DFT results

TaInS2 (P-6m2) was studied in DFT (PBEsol), where its V/N equals 20.4 Å³/atom.
Within PBE+D4, aluminium arsenide (P = 6 GPa) is found to have a V/N of 21.2 Å³/atom. Experiment gives AlAs (F-43m) at ambient pressure a volume of 22.67 Å³/atom (diffraction).
Within PET-MAD-S 1.6+D3(BJ) (machine-learned potential), CuAu-ordered GaAs0.5Sb0.5 (No. 115) is found to have a V/N of 25.3 Å³/atom.
trigonal Al2BN3 (No. 156) (P = 4 GPa) was studied in r2SCAN meta-GGA, where its V/N equals 8.8 Å³/atom.
Within DFT (PBE), monoclinic S8SnTiZr2 (No. 12) (ordered C2/m structure with 67% unlike-atom pairs) is found to have a V/N of 23.3 Å³/atom.
trigonal AlAs3In2 (No. 156) was studied in DFT (PBE), where its V/N equals 27.5 Å³/atom.
4H-carborundum (biaxially strained by +1% in the (0001) plane) was studied in DFT (PBE), where its V/N equals 10.7 Å³/atom. Measurements on unstrained SiC (R3m) find a volume of 10.33 Å³/atom (diffraction).
Within PET-OMat-S (machine-learned potential), cubic CoNiRu2 (No. 225) (P = 6 GPa) is found to have a V/N of 12.1 Å³/atom.
cubic iron platinum (No. 221) was studied in PET-OMat-S (machine-learned potential) (remark: not the ground state), where its V/N equals 14.2 Å³/atom. As measured, FePt (P4/mmm) has a volume of 13.80 Å³/atom (diffraction).
orthorhombic NbS4W (No. 65) was studied in DFT (PBEsol), where its V/N equals 18.8 Å³/atom.
Within DFT (PBE), tetragonal ordered Sn0.1Si0.4Ge0.5 (No. 119) is found to have a V/N of 23.3 Å³/atom.
Within DFT-LDA, GaB2N2P (Cm) is found to have a V/N of 13.0 Å³/atom.
Within r²SCAN+rVV10, trigonal AlGaNP (No. 156) is found to have a V/N of 15.4 Å³/atom.
rhombohedral ordered W0.5Mo0.5B2 (No. 166) (biaxially strained by -1.5% in the (10-10) plane) was studied in PET-OMAD-S (machine-learned potential), where its V/N equals 8.8 Å³/atom.
CuPt-ordered InGaSb2 (R3m) was studied in DFT (PBEsol), where its V/N equals 31.6 Å³/atom.
tetragonal ordered Sc0.5Al0.5N (No. 123) was studied in rSCAN, where its V/N equals 10.0 Å³/atom.
cubic chromium mononitride was studied in MACE-MPA-0 (machine-learned potential) (remark: not the ground state), where its V/N equals 8.7 Å³/atom. Measurements on it find a volume of 8.92 Å³/atom (diffraction).
trigonal AlAsGa2N2 (No. 156) was studied in DFT (PBEsol), where its V/N equals 14.3 Å³/atom.
Within MACE-MPA-0 (machine-learned potential), tetragonal strontium aluminum niobate (No. 123) is found to have a V/N of 12.3 Å³/atom.
tetragonal Al2BiLaO6 (No. 121) was studied in r2SCAN meta-GGA, where its V/N equals 10.8 Å³/atom.
monoclinic CdO7Si2Sn (No. 5) (biaxially strained by +1.5% in the (001) plane) was studied in DFT (PBE), where its V/N equals 12.6 Å³/atom.
In2PAs (Cm) (-0.8% biaxial strain in the (001) plane) was studied in GFN1-xTB (tight binding), where its V/N equals 27.0 Å³/atom.
orthorhombic ordered In0.75Al0.25Sb (No. 25) was studied in DFT (PBE), where its V/N equals 34.8 Å³/atom.
Within SevenNet-0 (machine-learned potential), rhombohedral Al2C3Hf5 (No. 166) (biaxially strained by -3.6% in the (0001) plane) is found to have a V/N of 15.5 Å³/atom.
Within r2SCAN meta-GGA, NaCuRe2O8 (I-4) is found to have a V/N of 14.7 Å³/atom.
Within PET-OMAD-S (machine-learned potential), orthorhombic AgIn4Ni6Pd (No. 25) (biaxially strained by +2.25% in the (001) plane) is found to have a V/N of 16.6 Å³/atom.
Within SevenNet-l3i5 (machine-learned potential), rhombohedral CaO2Zn (No. 160) is found to have a V/N of 15.1 Å³/atom.
Within MACE-MPA-0 (machine-learned potential), Mn3AuZn2 (Cmmm) is found to have a V/N of 14.7 Å³/atom.
monoclinic Al5Zn2 (No. 12) was studied in DFT (PBE), where its V/N equals 16.2 Å³/atom.
Within DFT-LDA, cubic AsLi2Na (No. 225) is found to have a V/N of 15.4 Å³/atom.
Within PET-OMAD-S (machine-learned potential), hexagonal Co6Ge3Si3Zr (No. 187) (P = 3 GPa) is found to have a V/N of 12.1 Å³/atom.
trigonal Ga3InSe2Te2 (No. 156) (uniaxially strained by +1% along [0001]) was studied in PBE+D3(BJ), where its V/N equals 28.4 Å³/atom.